{"formula": "TiMoTaO6", "sg": "P-31c", "xc": "r2SCAN meta-GGA", "largest spin moment on one atom [μB]": 2.412}
{"formula": "BaScRhO6", "sg": "P-31c", "case": "(0001) in-plane biaxial strain of -2%", "xc": "r2SCAN meta-GGA", "largest spin moment on one atom [μB]": 1.031, "energy relative to the unstrained cell [meV/atom]": 6.884, "mean in-plane stress, positive in tension [GPa]": -3.379}
{"formula": "β-MnO2", "case": "(001) biaxial strain, ε_∥ = +1.5%, ε_⊥ = 0", "xc": "TASK", "largest spin moment on one atom [μB]": 2.985, "experimental value": "unstrained MnO2 (rutile, P42/mnm): ordered moment = 2.34 μB (for Mn, neutron scattering)"}
{"formula": "Ba3SrRh2O9", "sg": "P-3m1", "xc": "HSE06 hybrid DFT", "largest spin moment on one atom [μB]": 1.190}
{"formula": "Mn3MoO6", "sg": "R-3", "xc": "r2SCAN meta-GGA", "largest spin moment on one atom [μB]": 4.409, "median energy of the optical transitions [eV]": 0.986}
{"formula": "YCuF6", "sg": "R-3m", "xc": "PBEsol+SOC", "largest spin moment on one atom [μB]": 1.064, "largest orbital moment on one atom, in size [μB]": 0.085}
{"formula": "Ag2Cr3TaS8", "sg": "R-3m", "case": "120° spin structure", "xc": "HSE06 hybrid DFT", "largest spin moment on one atom [μB]": 2.955}
{"formula": "RbMgCrCl6", "sg": "P312", "case": "spins antiparallel between neighbouring (10-10) planes", "xc": "B3LYP", "largest spin moment on one atom [μB]": 2.914}
{"formula": "MnCr2O8", "sg": "P-3", "case": "spins 120° spiral", "xc": "DFT-LDA", "largest spin moment on one atom [μB]": 2.175, "energy relative to the parallel start [meV per Mn atom]": 4.523}
{"formula": "RbCuMnTe2", "sg": "I-4m2", "case": "-2.4% axial strain in the [001] direction", "xc": "DFT-LDA", "largest spin moment on one atom [μB]": 4.004}
{"formula": "FePb2TaO6", "sg": "I4/m", "xc": "PBE0-1/3", "remark": "not the ground state", "largest spin moment on one atom [μB]": 4.308, "experimental value": "FePb2TaO6 (alloy, R3m): ordered moment = 3.08 μB (for Fe, 10 K, neutron powder diffraction)"}
{"formula": "Fe3As2O8", "sg": "P-1", "case": "(001) in-plane biaxial strain of -1%", "xc": "r2SCAN meta-GGA", "largest spin moment on one atom [μB]": 3.474, "energy relative to the unstrained cell [meV/atom]": 1.463, "mean in-plane stress, positive in tension [GPa]": -1.789}
{"formula": "RbFeO6I", "sg": "P312", "case": "at 10 GPa", "xc": "SCAN", "largest spin moment on one atom [μB]": 1.659}
{"formula": "CrSeBr", "sg": "C2/m", "case": "spins up-up-down", "xc": "r²SCAN+rVV10", "largest spin moment on one atom [μB]": 2.870, "energy relative to the parallel start [meV per Cr atom]": 64.83}
{"formula": "SrMg2NiF8", "sg": "P2/m", "case": "parallel (FM) spin order", "xc": "HSE06 hybrid DFT", "largest spin moment on one atom [μB]": 1.767}
{"formula": "Mg2MnSe3", "sg": "Imm2", "case": "magnetic ordering: 120° spiral", "xc": "DFT (PBEsol)", "largest spin moment on one atom [μB]": 4.189, "energy relative to the parallel start [meV per Mn atom]": -55.43}
{"formula": "LiMnPO", "sg": "Pmma", "xc": "r2SCAN meta-GGA", "largest spin moment on one atom [μB]": 2.955}
{"formula": "PdCr2Te4", "sg": "C2/m", "case": "lattice parameters set to PdTi2Te4 values", "xc": "HSE06 hybrid DFT", "largest spin moment on one atom [μB]": 3.321}
{"formula": "La3NdTe4Cl4", "sg": "Pmm2", "xc": "B3PW91", "largest spin moment on one atom [μB]": 2.890}
{"formula": "CdCoF5", "sg": "Immm", "case": "+3.6% shear strain between [010] and [001]", "xc": "HSE06 hybrid DFT", "largest spin moment on one atom [μB]": 3.338, "energy relative to the unstrained cell [meV/atom]": 0.386, "shear stress [GPa]": 0.336}
{"formula": "Mn3FeSn2F12", "sg": "C2", "xc": "r2SCAN meta-GGA", "largest spin moment on one atom [μB]": 4.395}
{"formula": "TiOF", "sg": "P41212", "xc": "HSE06 hybrid DFT", "largest spin moment on one atom [μB]": 0.752}
{"formula": "C36H22Br3N10", "sg": "P-1", "case": "at 0.5 GPa", "xc": "r²SCAN+D4", "largest spin moment on one atom [μB]": 0.097}
{"formula": "CeBiO2Te", "sg": "P21/m", "xc": "HSE06 hybrid DFT", "largest spin moment on one atom [μB]": 0.960}